First-principles data

RbCuO (space group #139) was studied in r²SCAN, where its magnetic moment per atom equals 0.00 μB/atom.

PrOs2B2 (space group #70) was studied in r²SCAN (remark: 4f moments left out), where its magnetic moment per atom equals 0.00 μB/atom.

Sn7Ge3O20 (space group #65) was studied in HSE, where its formation enthalpy equals -1.66 eV atom⁻¹.

Tl2Mg15Be15S32 (space group #81) was studied in r²SCANh, where its formation enthalpy equals -1.31 eV atom⁻¹.

Within r²SCAN, MgGeAs2 (space group I-42d) is found to have a shallow-donor binding energy in the hydrogenic effective-mass approximation of 10.3 meV, an effective Bohr radius of a hydrogenic donor of 57.9 angstrom and a static relative permittivity εr screening a point charge of 12.1.

Sr2BeSb2 (space group #72) was studied in r²SCAN+rVV10, where its formation enthalpy equals -0.92 eV atom⁻¹.

Sr5Pt2CuAgSb4Cl2 (space group #10) was studied in r²SCAN+rVV10, where its V/N equals 27.0 Å³ per atom.

PbTi2O5 (space group Pnma) (no spin) was studied in r²SCANh, where its formation enthalpy equals -2.84 eV atom⁻¹.

Within r²SCAN, TcPt4 (space group #166) is found to have a V/N of 15.1 Å³ per atom.

Cu2In3Sn (space group #42) was studied in r²SCAN, where its shear modulus equals 35 GPa and its Young's modulus equals 91 GPa.

Within r²SCAN, the (041) surface of AcSnGe (space group Cmmm) is found to have a workfunction of 3.41 eV.

Na3Mg2NbO6 (space group P6322) was studied in G0W0 with spin-orbit coupling, where its calculated band-gap energy equals 6.35 eV.

Within r²SCAN+rVV10, MoGaAl (space group #38) is found to have a calculated density of 7.16 g/cm³, an energy above the convex hull of competing phases of 9 meV/atom, an energy of cohesion of 4.53 eV atom⁻¹ and a total density of states (TDOS) at EF of 0.22 per eV per atom.

Within r²SCAN, Os4TlSb12 (space group #204) is found to have a formation enthalpy of -0.01 eV atom⁻¹.

Pb3TiO5 (space group #4) was studied in HSE, where its calculated smallest direct gap equals 3.82 eV, its calculated Eg^SOC equals 3.44 eV, its calculated density equals 7.33 g/cm³ and its energy above the convex hull of competing phases equals 19 meV/atom.

La4Ti3O12 (space group #148) was studied in r²SCAN, where its V/N equals 12.3 Å³ per atom. In experiments on it, the volume is 12.33 Å³/atom (diffraction).

a KGd(CO3)2(010) slab (space group #26) was studied in r²SCAN, where its surface energy equals 0.54 J/m^2.

Within r²SCAN, NiRhTaTe2 (space group #62) is found to have a V/N of 21.3 Å³ per atom.

Within LDA, an IrPd11Au4Sn10Sb6(01-11) slab (space group #164) is found to have a surface energy of 1.03 J/m^2.

Within r²SCAN, an Y2OsPtAl2(010) slab (space group #26) is found to have a workfunction of 2.92 eV.

Within r²SCAN, Mo35C4 (space group I4/mmm) is found to have a magnetic moment per atom of 0.00 μB/atom.

Ba4Bi2InGaO12 (space group #148) was studied in r²SCAN, where its calculated density equals 7.67 g/cm³, its energy above the convex hull of competing phases equals 9 meV/atom and its energy of cohesion equals 4.75 eV atom⁻¹.

Cu3HfTa3O12 (space group R-3) was studied in r²SCAN, where its incompressibility equals 227 GPa.

Ba3Zr2S7 (space group #5) was studied in r²SCAN+rVV10, where its calculated density equals 4.27 g/cm³, its energy above the convex hull of competing phases equals 37 meV/atom and its energy of cohesion equals 5.52 eV atom⁻¹.

Within r²SCAN+rVV10, defect chalcopyrite cadmium aluminum selenide (space group #82) is found to have an incompressibility of 41 GPa. Experiment gives CdAl2Se4 (I-4) a bulk modulus of 52.1 GPa (tetragonal, chalcopyrite type, 80 K, Birch-Murnaghan fit).

Within r²SCAN, a Hf2ZnSb3(001) slab (space group #115) (slab: large) is found to have an adsorption energy of OH calculated with the r²SCAN functional of -0.38 eV.

Within GGA-PBEsol, HfNi6Pt4ZnAl8 (space group #139) is found to have a shear modulus of 68 GPa and a Young's modulus of 182 GPa.

Within r²SCAN, HfZr3C4 (space group #166) is found to have a formation enthalpy of -1.02 eV atom⁻¹.

L21 Rh2MnGe was studied in r²SCAN, where its V/N equals 13.8 Å³ per atom.

Co2SeS3 (space group #19) was studied in r²SCAN, where its maximum local moment m_max equals 1.12 μB and its magnetic energy difference ΔE = E_other − EFM (lowest-energy other order) equals 25.4 meV per magnetic atom.

Within r²SCAN, Y2O2Se (yttrium oxyselenide) (space group #164) is found to have a calculated density of 5.54 g/cm³, an energy above the convex hull of competing phases of -87 meV/atom and an energy of cohesion of 6.71 eV atom⁻¹.

A (001)-oriented surface of LiZnGeO2(BO3) (space group #55) was studied in r²SCAN, where its surface energy equals 0.89 J/m^2.